At the HSE06 level, C26H32F2S2 [P-1] shows a calculated band gap E_g of 3.0 eV.

At the r2SCAN level, W3CrB4 [Amm2] shows a calculated band gap E_g of 0.0 eV.

According to HSE06, BaMnSn2F8 [P-1] has a calculated band gap E_g of 4.5 eV.

According to HSE06, cubic As4O6 has a calculated band gap E_g of 5.4 eV. Experiment gives As4O6 (Fd-3m) a band gap of 4.0 eV (senarmontite type).

According to HSE06, K2Cu3MgF12 [R-3m] has a calculated band gap E_g of 0.0 eV.

At the HSE06 level, BeNa2O4Si [P2_1/c] shows a calculated band gap E_g of 6.5 eV.

At the HSE06 level, Cs2NaAsBr6 [Fm-3m] shows a calculated band gap E_g of 3.2 eV.

According to HSE06, F8Mn2Zr [I-4] has a calculated band gap E_g of 5.9 eV.

At the HSE06 level, La4N2SSe2 [C2/m] shows a calculated band gap E_g of 1.6 eV.

At the HSE06 level, CaCl6SnTl2 [R3] shows a calculated band gap E_g of 4.0 eV.

At the HSE06 level, C3H9Li2NO7S [P-1] shows a calculated band gap E_g of 7.2 eV.

According to HSE06, Ag2GeHgS2Se2 [Fmm2] has a calculated band gap E_g of 0.8 eV.

According to r2SCAN, CaIrGa6 [P4/mmm] has a calculated band gap E_g of 0.0 eV.

According to HSE06, cubic perovskite O3SrTi has a calculated band gap E_g of 3.3 eV. In experiments on it, the band gap is 3.2 eV (298 K).

At the HSE06 level, Br5Cs2HfI [I4mm] shows a calculated band gap E_g of 3.7 eV.

At the HSE06 level, TlFe2Br6Cl2 [P-3] shows a calculated band gap E_g of 0.8 eV.

At the HSE06 level, HoPaS4 [P2/m] (remark: 4f levels left out) shows a calculated band gap E_g of 2.4 eV.

At the GW (G₀W₀@r²SCAN) level, MnPS3 [C2/m] shows a calculated band gap E_g of 3.1 eV. When it is measured, the band gap is 2.94 eV (layered MPS3 structure, 5 K, optical).

At the HSE06 level, BaF2FeO4P [P2_1/c] shows a calculated band gap E_g of 3.7 eV.

At the HSE06 level, MgSO3·6H2O [R3] shows a calculated band gap E_g of 6.6 eV.

At the HSE06 level, Ca2WN3 [P-1] shows a calculated band gap E_g of 1.8 eV.

According to HSE06, Fe3H10NO14S2 [C2] has a calculated band gap E_g of 3.6 eV.

According to HSE06, Br3Er [C2/m] (remark: 4f levels left out) has a calculated band gap E_g of 4.9 eV.

According to HSE06, O2V [Pnma] has a calculated band gap E_g of 2.3 eV. Experiment gives O2V (P21/c) a band gap of 0.6 eV (298 K).